First-principles data

| Crystal | Symmetry | System | Functional | Result | experiment |
|---|---|---|---|---|---|
| Sr6PbZr(BO3)6 | R-3 | - | r2SCAN+rVV10 | total magnetic moment per atom 0.0 Bohr magnetons per atom | - |
| La2NiPtO6 | P21/c | - | HSE06 | total magnetic moment per atom 0.0 Bohr magnetons per atom | - |
| Cd4Ta3SbO14 | R-3m | (10-14) surface | r2SCAN | surface energy γ 1.5 J m-2 | - |
| Hf2SbAs | P-6m2 | interstitial O | r2SCAN | interstitial oxygen binding energy 3.05 eV; excess volume of the cell with one added O atom over the pristine cell 7.5 Å^3; net spin moment change of the simulation cell after inserting one oxygen atom 0.00 μB | - |
| Zn2Be3Si5N10 | I-4 | - | r2SCAN | density 4.00 g/cm^3; ΔE vs. competing phases 48 meV per atom; energy of cohesion 5.46 eV atom⁻¹ | - |
| LiNi2AlO6 | C2/m | (001) slab, nonmagnetic calculation | r2SCAN+U+rVV10 | surface energy γ 0.6 J m-2 | - |
| Ca2HgO2(O2) | C2/m | (111) slab | r2SCAN | surface energy γ 0.5 J m-2 | - |
| Hf7Al3B20 | P6/mmm | - | r2SCAN | density 9.01 g/cm^3; ΔE vs. competing phases 34 meV per atom; energy of cohesion 6.70 eV atom⁻¹; total DOS at the Fermi energy 0.12 per eV per atom | - |
| Pd7Sc2Nb12Mo8Se8S32 | R3m | - | r2SCAN | total magnetic moment per atom 0.0 Bohr magnetons per atom | - |
| rock-salt MgS | Fm-3m | - | r2SCAN | density 2.67 g/cm^3; ΔE vs. competing phases -843 meV per atom; energy of cohesion 4.00 eV atom⁻¹ | density 2.68 g/cm³ (cubic, 298 K), cohesive energy 4.04 eV per atom (with the zero-point energy taken out) |
| Y2RuIr | P4/mmm | (101) slab | r2SCAN | surface energy γ 1.7 J m-2 | - |
| Ti2TaO5N | I41md | - | HSE06 | enthalpy of formation -2.8 eV atom⁻¹ | - |
| ScAlGeO5 | Pbam | - | r2SCAN | total magnetic moment per atom 0.0 Bohr magnetons per atom | - |
| LiZr3Pd2N | P4/mmm | - | r2SCAN | enthalpy of formation -0.9 eV atom⁻¹ | - |
| Ba4TiN4 | P-1 | - | r2SCANh | calculated E_g^dir 1.96 eV; density 5.69 g/cm^3 | - |
| CsSiC3 | P-3m1 | - | r2SCAN | density 3.44 g/cm^3; ΔE vs. competing phases 120 meV per atom; energy of cohesion 5.67 eV atom⁻¹; total DOS at the Fermi energy 0.27 per eV per atom | - |